Formula  Space group  observed  Functional  K$_0$ [GPa]
tetragonal Zr$_2$PbBaO$_6$  P4/mmm  -  DFT (PBEsol)  167
AgSbO3  Fd-3m  -  PET-MAD-S 1.6+D3(BJ) (machine-learned potential)  143
A-type lutetium(III) oxide  P$\bar{3}$m1  Lu2O3 (Ia-3): bulk modulus = 139 GPa (293 K)  PET-OMat-S+D3(BJ) (machine-learned potential)  164
diamond-cubic germanium  -  bulk modulus = 75.2 GPa (diamond, 300 K)  GFN1-xTB (tight binding)  69
B2 ruthenium monoaluminide  -  bulk modulus = 208 GPa  r2SCAN meta-GGA  224
rhombohedral GaY$_2$Sc$_3$N$_6$  R3  -  PET-OMAD-S (machine-learned potential)  147
TaMo2B6  P6/mmm  -  PET-OMAD-S (machine-learned potential)  272
zinc-blende ZnS  F$\bar{4}$3m  bulk modulus = 77.1 GPa  DFT (PBEsol)  79